Task: estimate the r2SCAN+rVV10 result for Ni3SrS3 in #176 (remark: the magnetic order is undecided).
Answer: net magnetic moment μ 0.00 μB/atom

Q: What does r2SCAN+U give for CoAgF5 in #15?
A: The atomic volume is 13.7 Å^3/atom.
Experimentally, CoAgF5 (C2/c) has a volume of 13.41 Å³/atom (293 K, diffraction).

Q: What does HSE give for Ca10InNb5O24 in P-1?
A: The net magnetic moment μ is 0.00 μB/atom.

Q: What does r2SCAN+rVV10 give for a (112)-oriented surface of SbTe3 in #123?
A: The surface formation energy is 0.36 J m-2.

Q: What does MPB, on r2SCAN with the gap of HSE06 give for Cd2GeSiP4 in I-4?
A: The minimum waveguide pitch (two guides, λ = 1550 nm) is 1139 nm.

Q: What does r²SCAN give for Pd8Mg in #139?
A: The plasma frequency anisotropy ωp,mid/ωp,max along the principal axes is 0.96, the integrated solar absorptance A_sol of an optically flat surface is 28 %, the luminous transmittance in daylight (10 nm film) is 24 %, the plasmonic quality factor −ε1/ε2 at 633 nm is 0.74, the reflectance R at λ = 633 nm is 70 % and the reflectance difference between polarizations at 633 nm is 4 points.

Q: What does r2SCAN+rVV10 give for YSbSe3 in #11?
A: The ΔEf is -1.21 eV atom⁻¹.

Task: estimate the DD-r2SCANH result for beryllium diphosphide (BeP2) in #15.
Answer: DD-r2SCANH minimum direct gap minus fundamental gap 0.11 eV

Task: estimate the Meep, on r2SCAN result for ScYO2 in #166.
Answer: wire grid polarizer contrast ratio at 365 nm 6.2 dB and wire-grid transmission for the passed polarisation at 365 nm 68 %

Task: estimate the GGA-PBEsol result for NiZnSb in F-43m.
Answer: ΔEf -0.24 eV atom⁻¹

Task: estimate the HSE result for YScO4 in #12.
Answer: net magnetic moment μ 0.00 μB/atom

Q: What does r2SCAN+rVV10 give for Ge3Te4 in #166 (spin polarization neglected)?
A: The ΔEf is -0.03 eV atom⁻¹.

Q: What does r²SCAN give for the (312) surface of TaW7 in P4/mmm?
A: The electron work function is 4.25 eV.

Q: What does Eliashberg theory (on r2SCAN's linear response, with PBEsol's spin-orbit correction) give for Ta5Se2 in #139?
A: The ξ_clean (r²SCAN, incl. spin-orbit coupling correction, if any) is 57 nm, the product λ⟨ω²⟩ of EPC constant and mean square phonon frequency in r2SCAN, with any SOC correction is 154 meV² and the α²F-weighted log-average phonon energy from r2SCAN, including any correction for SOC is 11.8 meV.

Task: estimate the r²SCAN result for a (015)-oriented surface of Mn2MoB4 in #71.
Answer: surface formation energy 2.25 J m-2

Task: estimate the GGA-PBEsol result for BaLaSmCuO5 in Cmmm (temperature: 300) (remark: without scattering by spins).
Answer: phonon thermal conductivity κph in the best heat-conducting direction at 300 K (Boltzmann transport, PBEsol functional) 3.13 W/(m K), average κL at 300 K without isotope scattering (PBEsol, phonon BTE) 2.82 W/(m K), κL along a at 300 K (PBEsol, phonon BTE) 2.75 W/(m K), lattice thermal conductivity along the b axis at 300 K from the Boltzmann transport equation with PBEsol 2.55 W/(m K) and c-axis lattice thermal conductivity at 300 K (BTE, PBEsol) 3.13 W/(m K)

Task: estimate the r2SCAN+rVV10 result for chalcopyrite zinc tin phosphide in #122 (temperature: 300, grain: 1).
Answer: c-axis lattice thermal conductivity at 300 K from the Boltzmann transport equation with r2SCAN 41.21 W/(m K)
Measurements on it find a thermal conductivity of 4.2 W/(m K) (polycrystal, 300 K, flash thermal diffusivity).

Q: What does r²SCAN give for In8S in I4/mmm?
A: The atomic volume is 25.9 Å^3/atom.

Task: estimate the r²SCAN result for a (102)-oriented surface of Zn3MgSc2 in #123.
Answer: electron work function 3.80 eV

Task: estimate the r²SCAN result for a (111)-oriented surface of potassium pentafluoroaluminate (K2AlF5) in #123.
Answer: surface formation energy 0.37 J m-2

Task: estimate the r²SCAN result for WMo2MnB4 in Amm2.
Answer: shear elastic modulus 194 GPa and modulus of elasticity 476 GPa

Task: estimate the r2SCAN+rVV10 result for Ag3PSe4 in #121.
Answer: ΔEf -0.11 eV atom⁻¹

Task: estimate the an optimally tuned hybrid with spin-orbit coupling result for hafnium germanate (HfGeO4) in #88.
Answer: calculated energy band gap 6.99 eV

Task: estimate the r2SCAN+rVV10 result for Al3RuNd2 in #194.
Answer: crystallographic density Dx 6.44 g/cm^3, E_hull (compound itself excluded from the hull) -26 meV atom⁻¹ and DOS(EF) 0.37 per eV per atom

Q: What does r²SCAN give for a (111)-oriented surface of CoHoSi2 in #63 (spin polarization neglected)?
A: The electron work function is 4.32 eV.

Task: estimate the r²SCAN result for Cu6CaGe2 in #123.
Answer: K0 105 GPa

Task: estimate the HSE result for chalcopyrite CuGaTe2 in I-42d.
Answer: calculated energy band gap 1.38 eV
In experiments on CuGaTe2 (I-42d), the band gap is 1.24 eV (chalcopyrite, direct).

Q: What does r2SCAN+rVV10 give for LaZnGeH in P3m1?
A: The net magnetic moment μ is 0.00 μB/atom.

Task: estimate the r²SCAN result for a (031)-oriented surface of TiHf3Pb4O12 in #6.
Answer: surface formation energy 1.02 J m-2

Q: What does HSE give for GaMgAgTe3 in #8?
A: The ΔEf is -0.59 eV atom⁻¹.

Q: What does r²SCAN give for Zr9TiIn2 in P4/mmm?
A: The K0 is 99 GPa.

Task: estimate the DD-r2SCANH result for Nd3CaO4Se2Br in #38 (remark: 4f levels left out).
Answer: calculated energy band gap 3.01 eV